## SnHfO4 (Cmmm)
MACE-MPA-0 (machine-learned potential) results
volume: 12.7 Å³/atom

## HfC (P63/mmc)
PET-MAD-S 1.6 (machine-learned potential) results
volume: 14.9 Å³/atom

## rhombohedral ordered GaP0.2As0.8 (R3m)
PBE results
volume: 23.1 Å³/atom

## hcp Ru (P63/mmc)
LDA results
volume: 13.1 Å³/atom
experimental value: volume 13.55 Å³/atom (diffraction)